Computed values

B1 lithium hydride
functional: LAK
bulk modulus: 35 GPa
experiment: bulk modulus 32.4 GPa

rhombohedral germanium telluride
functional: r²SCAN0, Reuss's bound, as under hydrostatic pressure
bulk modulus: 26 GPa
experiment: bulk modulus 49.9 GPa

lithium iridate (#15)
functional: r2SCAN meta-GGA
bulk modulus: 138 GPa
experiment: Li2IrO3 (C2/m): bulk modulus 106 GPa (single crystal, synchrotron single-crystal XRD to 3.8 GPa)

V3Fe4Al (#47)
functional: r2SCAN meta-GGA
bulk modulus: 94 GPa

V7Co (#139)
functional: r2SCAN meta-GGA
bulk modulus: 189 GPa

MnFe2Al3 (#47)
functional: r2SCAN meta-GGA
bulk modulus: 126 GPa

Ni3MnS4 (P-43m)
functional: r2SCAN meta-GGA
bulk modulus: 48 GPa

Hf2Fe7 (#12)
functional: r2SCAN meta-GGA
bulk modulus: 150 GPa

LaAuSb2 (#129)
functional: rVV10
bulk modulus: 64 GPa

CaHf2Ir3 (#123)
functional: r2SCAN meta-GGA
bulk modulus: 141 GPa

Ba2GaBi5 (#107)
functional: r²SCAN+rVV10
bulk modulus: 26 GPa

Na (Im-3m)
functional: BEEF-vdW
bulk modulus: 8 GPa
experiment: bulk modulus 6.8 GPa (isothermal)

FeAlB (#51)
functional: r2SCAN meta-GGA
bulk modulus: 189 GPa

manganese (#229)
functional: r2SCAN meta-GGA
bulk modulus: 79 GPa
experiment: Mn (I-43m): bulk modulus 118 GPa (293 K)

Ti2Ni3Zn (#164)
functional: r2SCAN meta-GGA
bulk modulus: 172 GPa

fcc palladium hydride, geometry optimized with r2SCAN
functional: RPA
bulk modulus: 200 GPa
experiment: bulk modulus 147 GPa (X-ray diffraction to 100 GPa)

C15 HfV2 (#227)
functional: revPBE
bulk modulus: 128 GPa
experiment: bulk modulus 117 GPa (sound velocity)

InBi4 (#12)
functional: r²SCAN+rVV10
bulk modulus: 34 GPa

Rh5PtGa4 (#123)
functional: r2SCAN meta-GGA
bulk modulus: 217 GPa

HoVO3 (#14)
functional: r²SCAN+U
bulk modulus: 205 GPa

LaNiGeN (#129)
functional: r2SCAN meta-GGA
bulk modulus: 135 GPa

Mn2C (#162)
functional: r2SCAN meta-GGA
bulk modulus: 164 GPa

rock-salt sodium bromide
functional: LAK
bulk modulus: 25 GPa
experiment: bulk modulus 20.4 GPa (295 K, average of room-temperature measurements in Landolt-Börnstein)

lithium (#229)
functional: optB86b-vdW
bulk modulus: 14 GPa
experiment: bulk modulus 12 GPa (bcc)